Calculated properties

formula & space group & experimental value & functional & result \\
\hline
trigonal SrVTeO6 & P312 & - & DFT (r2SCAN) & quadrupole coupling size (V) 12.4 MHz; highest NQR line (V) 2.65 MHz; field gradient Vzz (Te) 2.09 ×10²¹ V/m²; field gradient's asymmetry (Te) 0.54; field gradient Vzz (O) 8.61 ×10²¹ V/m²; field gradient's asymmetry (O) 0.40 \\
Tl3TmBi2Se6 & C2/m & - & r2SCAN+rVV10 & volume 29 Å³/atom \\
orthorhombic Mg2NiCuGa4 & Amm2 & - & DFT (r2SCAN) & electrons per atom (filled shells, Ni 3d) 9.0; band centre from the Fermi level (filled shells, Ni 3d) -2.07 eV; electrons per atom (filled shells, Cu 3d) 9.7; band centre from the Fermi level (filled shells, Cu 3d) -3.93 eV; electrons per atom (filled shells, Ga 4s) 1.2; band centre from the Fermi level (filled shells, Ga 4s) -6.68 eV \\
Hf3Rh4As4 & Pm & - & DFT (r2SCAN) & calculated band gap 0.0 eV \\
1T-MnSe2 & - & MnSe2 (P-3m1): saturation moment per atom 1.3 μB (monolayer, film, approximate, MBE-grown on GaSe-seeded GaAs) & r2SCAN+rVV10 & magnetisation 0.57 T; spin polarisation at Fermi level 82 % \\
cubic NbNiRhIn & F-43m & - & DFT (r2SCAN) & mean Bader charge (Nb) 1.22 e; mean Bader charge (Ni) -0.43 e; mean Bader charge (Rh) -1.11 e; mean Bader charge (In) 0.32 e \\
Ag9Al2Sn & P4/mmm & - & DFT (r2SCAN) & electrons per atom (filled shells, Ag 4d) 9.8; band centre from the Fermi level (filled shells, Ag 4d) -5.21 eV; electrons per atom (filled shells, Al 3p) 2.6; band centre from the Fermi level (filled shells, Al 3p) -3.50 eV; electrons per atom (filled shells, Sn 5s) 1.7; band centre from the Fermi level (filled shells, Sn 5s) -7.46 eV \\
cubic La2NiMnO6 & Fm-3m & La2NiMnO6 (double perovskite): ordered moment 1.9 μB (ceramic, for Ni, neutron diffraction), ordered moment 3 μB (ceramic, for Mn, neutron diffraction) & r2SCAN+U & site moments (Ni) 1.61 μB; site moments (Mn) 2.72 μB \\
monoclinic SrLaMnTiO6 & Pc & - & r2SCAN+U & volume 12 Å³/atom \\
orthorhombic Pb2FePuO8 & Cmmm & - & r2SCAN+U & nearest neighbours (Fe–O) 2.04 Å; nearest neighbours (Pu–O) 2.13 Å; nearest neighbours (Pb–O) 2.15 Å \\
hexagonal PbNbS2 & P6_3/mmc & - & DFT (r2SCAN) & bulk modulus 76 GPa \\
trigonal SrMnSnBr6 & P-31c & - & r2SCAN+U+rVV10 & largest spin moment within a sphere 4.56 μB \\
monoclinic YTiBO5 & C2/c & - & hybrid DFT (HSE06) & calculated least direct gap 4.38 eV; calculated band gap with spin-orbit coupling 4.36 eV \\
rhombohedral Sc4PdZnAl2 & R-3m & - & DFT (r2SCAN) & mean Bader charge (Sc) 1.44 e; mean Bader charge (Pd) -1.87 e; mean Bader charge (Zn) -1.19 e; mean Bader charge (Al) -1.35 e \\
BaS2 & I4/mcm & BaS2 (C2/c): volume 29.04 Å³/atom (diffraction) & r2SCAN+rVV10 & volume 27 Å³/atom \\
monoclinic CdTeAt & C2/m & - & r2SCAN shifted to the HSE06 gap + spin-orbit coupling & calculated onset above band gap 0.18 eV; onset of direct absorption at 10 per μm 2.08 eV; efficiency of an ideal solar cell 0.5 μm thick by direct absorption 26.3 % \\
tetragonal TaNiGe & P4/nmm & - & DFT (r2SCAN) & states at Fermi level with spin-orbit coupling 0.41 per eV per atom \\
orthorhombic YMg5Ag2 & Immm & - & DFT (r2SCAN) & volume 22 Å³/atom \\
cubic Ba2MgRuO6 & Fm-3m & - & DFT (r2SCAN) & absorption of a small sphere in water (400 to 700 nm) 19 μm²/μm³; absorption of a small sphere in water (700 to 1350 nm) 1.4 μm²/μm³ \\
monoclinic AgGaOS & P2_1/c & - & DFT (r2SCAN) & density 5.11 g/cm³ \\
orthorhombic ZnTa2O6 & Imm2 & - & DFT (r2SCAN) & field gradient Vzz (Zn) -2.46 ×10²¹ V/m²; field gradient's asymmetry (Zn) 0.18; quadrupole coupling size (Zn) 7.26 MHz; highest NQR line (Zn) 2.17 MHz; field gradient Vzz (Ta) -10.5 ×10²¹ V/m²; field gradient's asymmetry (Ta) 0.73 \\
cubic MgGa12 & Im-3 & - & DFT (r2SCAN) & nearest neighbours (Ga–Ga) 2.76 Å; nearest neighbours (Mg–Ga) 2.87 Å \\
rhombohedral Sr8PdN4 & R-3m & - & r2SCAN+rVV10 & shear modulus 17.1 GPa; Young's modulus 44.0 GPa; Poisson ratio 0.29; density 4.00 g/cm³; hydrostatic bulk modulus 33.6 GPa; universal anisotropy index 1.8 \\
KTi8O16 & P-1 & - & r2SCAN+U & field gradient Vzz (K) -0.40 ×10²¹ V/m²; field gradient's asymmetry (K) 0.94; quadrupole coupling size (K) 0.581 MHz; highest NQR line (K) 0.331 MHz \\